Computed values

Within HSE06, BaTiAs2O8 [P-3] is found to have a computed E_gap of 4.7 eV.
Within r2SCAN, Ba2OTe [P4/nmm] (+1.5% shear strain between [001] and [100]) is found to have a softest optical mode frequency at q = 0 (negative if unstable) of 36.54 cm⁻¹, an orientationally averaged electronic relative permittivity ε_r,∞ of 4.835 and a direction-averaged n(0) of 2.199.
ω-Ti was studied in LDA, where its mean carrier speed at the Fermi energy equals 2.438 10⁵ m/s.
Within HSEsol, AuCuAl [P3m1] (at the lattice parameters of AuCuZn) is found to have a computed E_gap of 0.0 eV.
Within PBEsol, ZnHgTe2 [P3m1] (-1.5% biaxial strain in the (11-20) plane) is found to have a computed E_gap of 0.0 eV.
MgPtNiAl [F-43m] was studied in PET-OMat-S (machine-learned potential), where its isotropic shear modulus μ (Hill approximation) equals 32.22 GPa, its VRH Young's modulus equals 89.75 GPa, its elastic stiffness c11 equals 147.7 GPa, its elastic stiffness c12 equals 135.3 GPa, its elastic stiffness c44 equals 80.25 GPa and its Poisson's ratio from the Hill-averaged bulk and shear moduli equals 0.393.
Within PBEsol on HSE06 bands+SOC, ordered Ga0.5Al0.5N [P4/nmm] ((001) biaxial strain, ε = +0.8%) is found to have an orientation-averaged electron mobility at room temperature of 628.2 cm²/Vs, a directionally averaged electron mobility in the plane of the applied strain at room temperature of 776.9 cm²/Vs, a cross-plane electron mobility (normal to the strained plane, 300 K) of 330.9 cm²/Vs, an isotropically averaged hole mobility (T = 300 K) of 124.1 cm²/Vs, a μ_h (strain-plane average, 300 K) of 116.8 cm²/Vs and a μ_h (300 K, perpendicular to the strained plane) of 138.6 cm²/Vs. When Ga0.5Al0.5N (alloy, P63mc) is measured, the electron mobility is 33.6 cm²/(V s) (film, doped, 1.4e+18 carriers per cm³, 295 K, Hall mobility, van der Pauw Hall effect). When Ga0.5Al0.5N (alloy, wurtzite, P63mc) is measured, the hole mobility is 2.7 cm²/(V s) (film, 2.2e+17 carriers per cm³, p-type, Mg-doped, on AlN/sapphire template).
Within PBEsol, AlB5P5As [Pm] is found to have a V/N of 13 Å³ per atom.